Simulation summary

* rhombohedral Cd$_{7}$Se$_{2}$Te$_{5}$ (R3m, No. 160), Au$_{Cd}$ defect (site 4 of 7), 1 out of 21: hybrid DFT (HSE06) calculated largest E$_{g}$ near the Fermi energy 1.041 eV, calculated energy separation between the highest filled and lowest empty states 0.000 eV [experiment: Cd7Se2Te5 (alloy, F-43m): band gap = 1.39 eV (film, 295 K, band-edge)]
* Zr2Sn4S5ClSe6 (Cm), far pair: HSE06+D3(BJ) calculated largest E$_{g}$ near the Fermi energy 0.770 eV, calculated energy separation between the highest filled and lowest empty states 0.000 eV
* cubic Ba$_{2}$CrNbO$_{6}$ (Fm$\bar{3}$m, No. 225), Sc$_{Cr}$ defect, 1 out of 4: DD-RSH-CAM (remark: not the ground state) calculated largest E$_{g}$ near the Fermi energy 4.697 eV, calculated energy separation between the highest filled and lowest empty states 4.697 eV, net spin magnetic moment per cell 9 μ_B, largest local magnetic moment (spin contribution) 2.682 μ_B
* orthorhombic ordered Mg$_{0.25}$Hg$_{0.75}$Te (Pmn2$_{1}$, No. 31), neutral Va$_{Te}$ defect (site 2 of 3), calculated in a cell of 32 atoms: hybrid DFT (HSE06) calculated largest E$_{g}$ near the Fermi energy 1.280 eV, calculated energy separation between the highest filled and lowest empty states 1.280 eV
* rhombohedral Al$_{5}$B$_{2}$N$_{7}$ (R3m, No. 160): PBE0 calculated largest E$_{g}$ near the Fermi energy 4.618 eV, calculated energy separation between the highest filled and lowest empty states 4.618 eV
* monoclinic nickel tungstate (C2/m, No. 12), Sb$_{Ni}$ defect (site 2 of 2), 1 out of 4: hybrid DFT (HSE06) calculated largest E$_{g}$ near the Fermi energy 2.293 eV, calculated energy separation between the highest filled and lowest empty states 0.000 eV, net spin magnetic moment per cell 5 μ_B, largest local magnetic moment (spin contribution) 1.742 μ_B [experiment: NiWO4 (P2/c): optical gap = 3.0 eV (from a Tauc plot that assumes an indirect gap, at room temperature, by optical absorption, on a platelet of compacted powder)]
* monoclinic ordered In$_{0.6}$Ga$_{0.4}$P$_{0.4}$Sb$_{0.6}$ (C2, No. 5): evGW0@r²SCAN calculated largest E$_{g}$ near the Fermi energy 0.742 eV, calculated energy separation between the highest filled and lowest empty states 0.742 eV
* Ag2ZnGeS4 (Pmn21): hybrid DFT (HSE06) calculated largest E$_{g}$ near the Fermi energy 1.898 eV, calculated energy separation between the highest filled and lowest empty states 1.898 eV [experiment: Ag2ZnGeS4 (phase not stated): band gap = 2.5 eV (powder)]
* triclinic AuF$_{6}$Sb (P$\bar{1}$, No. 2), H$_{F}$ defect (site 2 of 3), 1 out of 24: HSE03 calculated largest E$_{g}$ near the Fermi energy 3.126 eV, calculated energy separation between the highest filled and lowest empty states 3.126 eV
* monoclinic ordered LiSn$_{0.5}$Ge$_{0.5}$S$_{2}$ (Cm, No. 8): hybrid DFT (HSE06) calculated largest E$_{g}$ near the Fermi energy 2.699 eV, calculated energy separation between the highest filled and lowest empty states 2.699 eV
* orthorhombic O$_{7}$SbY$_{3}$ (Cmcm, No. 63), Ir$_{Sb}$ defect, 1 out of 4: DFT (r2SCAN) calculated largest E$_{g}$ near the Fermi energy 2.193 eV, calculated energy separation between the highest filled and lowest empty states 0.578 eV
* Sb6S4Te5, neutral Te-on-S antisite (site 1 of 4) in a sheet, 30-atom cell: HSE12 calculated largest E$_{g}$ near the Fermi energy 1.289 eV, calculated energy separation between the highest filled and lowest empty states 1.289 eV